compound	symmetry	experimental value	functional	cell volume per atom [Å^3/atom]
AuEr	Pm-3m	volume = 21.94 Å³/atom (diffraction)	optB88-vdW	22.4